Simulation summary

We ran PBEsol on rock salt ScN (remark: without LO-TO splitting) and found that its highest phonon wavenumber at q = 0 (without LO–TO splitting) is 304 cm-1. Experimentally, ScN (Fm-3m) has a highest zone-centre phonon of 340.7 cm⁻¹ (film, spectroscopic ellipsometry).